PBE+D4 predicts that monoclinic HgPCl in Cm, monoclinic (at the lattice parameters of HgPBr) has a density of electronic states g(E) within roughly 0.2 eV on either side of the Fermi level of 0.096 states/eV per atom.

PBE+D3(BJ) gives hexagonal WVS2Se2 in P-6m2, hexagonal a density of electronic states g(E) within roughly 0.2 eV on either side of the Fermi level of 0.420 states/eV per atom, a spin polarization near EF of -44.04 % and a maximum local spin moment of 0.646 μB.

r2SCAN+rVV10 predicts that cubic intermetallic YNi in Pm-3m, cubic has a density of electronic states g(E) within roughly 0.2 eV on either side of the Fermi level of 0.596 states/eV per atom and a ⟨vF⟩ of 6.951 10⁵ m/s.

r²SCAN gives hexagonal MoReTe4 (molybdenum rhenium telluride) in P-6m2, hexagonal a density of electronic states g(E) within roughly 0.2 eV on either side of the Fermi level of 0.559 states/eV per atom.

LAK gives monoclinic ordered Hf0.25Ti0.75Si in Pm, monoclinic a density of electronic states g(E) within roughly 0.2 eV on either side of the Fermi level of 0.242 states/eV per atom.

GGA-PBE predicts that Ga5PSb4 in P4/mmm (remark: doubtful) has a density of electronic states g(E) within roughly 0.2 eV on either side of the Fermi level of 0.477 states/eV per atom.

LDA (VWN) gives cubic intermetallic PdAuAgIn in F-43m, cubic a density of electronic states g(E) within roughly 0.2 eV on either side of the Fermi level of 0.315 states/eV per atom and a ⟨vF⟩ of 11.70 10⁵ m/s.

optB88-vdW predicts that tetragonal Nb2CN in P4/mmm, tetragonal (applied [001]–[110] shear of +3%) (remark: doubtful: the differences between the cells may be largely numerical noise or rounding) has a density of electronic states g(E) within roughly 0.2 eV on either side of the Fermi level of 0.465 states/eV per atom.

GGA-PBEsol gives monoclinic CeHf3Si4 (cerium hafnium silicide) in Pm, monoclinic (uniaxially strained by -1% along [100]) (remark: doubtful) a density of electronic states g(E) within roughly 0.2 eV on either side of the Fermi level of 0.650 states/eV per atom.

GGA-PBE gives tetragonal SrCaCu2O4 (strontium calcium copper oxide) in I4/mmm, tetragonal a density of electronic states g(E) within roughly 0.2 eV on either side of the Fermi level of 0.190 states/eV per atom.

GGA-PBE predicts that orthorhombic TaIrSi2 (tantalum iridium silicide) in Pmn2_1, orthorhombic (ε_biax = -1.5% in the (001) plane) has a density of electronic states g(E) within roughly 0.2 eV on either side of the Fermi level of 0.386 states/eV per atom, a strain energy Es of 6.674 meV/atom and a direction-averaged in-plane stress σip (positive for tension) of -5.005 GPa.

revPBE gives orthorhombic intermetallic CaZn2Cu3 in Cmmm, orthorhombic (uniaxially strained by -3% along [100]) (remark: doubtful: the k-mesh, or the interpolation on it, may be too coarse) a density of electronic states g(E) within roughly 0.2 eV on either side of the Fermi level of 0.466 states/eV per atom.

LDA gives rhombohedral AgCrSeTe in R3m, rhombohedral (4 GPa) a density of electronic states g(E) within roughly 0.2 eV on either side of the Fermi level of 0.451 states/eV per atom, a ⟨vF⟩ of 3.045 10⁵ m/s, a spin polarization near EF of 46.49 % and a maximum local spin moment of 2.643 μB.

GGA-PBE gives tetragonal GeBiGaSe4 in I-4m2, tetragonal a density of electronic states g(E) within roughly 0.2 eV on either side of the Fermi level of 0.156 states/eV per atom.

GGA-PBE predicts that monoclinic PtNiGeSi in Pm, monoclinic (15 GPa) has a density of electronic states g(E) within roughly 0.2 eV on either side of the Fermi level of 0.328 states/eV per atom.

LDA gives orthorhombic MoZrS4 (molybdenum zirconium sulfide) in Cmmm, orthorhombic a density of electronic states g(E) within roughly 0.2 eV on either side of the Fermi level of 0.765 states/eV per atom.

GGA-PBE predicts that rhombohedral ordered Sn0.5Ge0.1Si0.4 in R3m, rhombohedral has a density of electronic states g(E) within roughly 0.2 eV on either side of the Fermi level of 0.178 states/eV per atom.

GGA-PBE predicts that fully lithiated graphite (LiC6) has a density of electronic states g(E) within roughly 0.2 eV on either side of the Fermi level of 0.170 states/eV per atom.

GGA-PBEsol predicts that tetragonal intermetallic Cs2Mg5Sn3 in I4/mmm, tetragonal (remark: doubtful) has a density of electronic states g(E) within roughly 0.2 eV on either side of the Fermi level of 0.230 states/eV per atom.

PBEsol+SOC gives NiAs-type PtBi in P6_3/mmc, hexagonal a density of electronic states g(E) within roughly 0.2 eV on either side of the Fermi level of 0.482 states/eV per atom and a ⟨vF⟩ of 8.114 10⁵ m/s.

LDA gives orthorhombic Nb2CSi in Pmmn, orthorhombic a density of electronic states g(E) within roughly 0.2 eV on either side of the Fermi level of 0.594 states/eV per atom.

LAK predicts that cubic intermetallic FeNi2 in Fd-3m, cubic has a density of electronic states g(E) within roughly 0.2 eV on either side of the Fermi level of 0.703 states/eV per atom, a spin polarization near EF of -65.47 % and a maximum local spin moment of 3.317 μB.

revPBE predicts that tetragonal Sr2Pd4As2SbP in P4mm, tetragonal has a density of electronic states g(E) within roughly 0.2 eV on either side of the Fermi level of 0.426 states/eV per atom.

PBE+D3(BJ) gives trigonal NbWS2Te2 in P3m1, trigonal a density of electronic states g(E) within roughly 0.2 eV on either side of the Fermi level of 0.641 states/eV per atom.

rev-vdW-DF2 gives rhombohedral GeMoCSn in R3m, rhombohedral (at the lattice parameters of GeVCSn) a density of electronic states g(E) within roughly 0.2 eV on either side of the Fermi level of 0.875 states/eV per atom and a ⟨vF⟩ of 3.788 10⁵ m/s.

PW91 gives LaCrGe3 in P63/mmc (-3% biaxial strain in the (0001) plane, other dimensions held) a density of electronic states g(E) within roughly 0.2 eV on either side of the Fermi level of 0.335 states/eV per atom, a spin polarization near EF of -56.86 % and a maximum local spin moment of 1.608 μB. In experiments on unstrained LaCrGe3 (hexagonal BaNiO3-type, P63/mmc), the ordered moment is 1.22 μB (for Cr, neutron diffraction).

LAK predicts that tetragonal Mn6AgZnN2 (manganese silver zinc nitride) in P4/mmm, tetragonal has a density of electronic states g(E) within roughly 0.2 eV on either side of the Fermi level of 0.360 states/eV per atom, a spin polarization near EF of -10.15 % and a maximum local spin moment of 3.505 μB.

r²SCAN predicts that WC-type MoP (ε_biax = -1.6% in the (0001) plane) has a density of electronic states g(E) within roughly 0.2 eV on either side of the Fermi level of 0.346 states/eV per atom, a ⟨vF⟩ of 6.770 10⁵ m/s, a strain energy Es of 9.468 meV/atom and a direction-averaged in-plane stress σip (positive for tension) of -6.678 GPa.

r²SCAN predicts that tetragonal Sc2ZnSi (scandium zinc silicide) in P4/mmm, tetragonal has a density of electronic states g(E) within roughly 0.2 eV on either side of the Fermi level of 0.608 states/eV per atom and a ⟨vF⟩ of 3.211 10⁵ m/s.

MS2 gives 1T-TiSe2 in P-3m1 (at 4 GPa) a density of electronic states g(E) within roughly 0.2 eV on either side of the Fermi level of 0.267 states/eV per atom and a ⟨vF⟩ of 4.643 10⁵ m/s.

LDA gives orthorhombic intermetallic NbAl in Cmmm, orthorhombic a density of electronic states g(E) within roughly 0.2 eV on either side of the Fermi level of 0.483 states/eV per atom and a ⟨vF⟩ of 5.124 10⁵ m/s.

LDA predicts that orthorhombic TaW2MoP4 (tantalum tungsten molybdenum phosphide) in Pmm2, orthorhombic has a density of electronic states g(E) within roughly 0.2 eV on either side of the Fermi level of 0.403 states/eV per atom.